Simulation summary

AsLiMg (space group F-43m), at 5 GPa by HSE03 → theoretical lowest direct band-gap energy E_dir 2.842 eV
tetragonal O3PbTi, +2% biaxial strain in the (001) plane by SevenNet-l3i5+D3(BJ) (machine-learned potential) → cell volume per atom 12.8 Å^3/atom; vs expt.: unstrained O3PbTi (P4mm): volume = 12.68 Å³/atom (298 K, diffraction)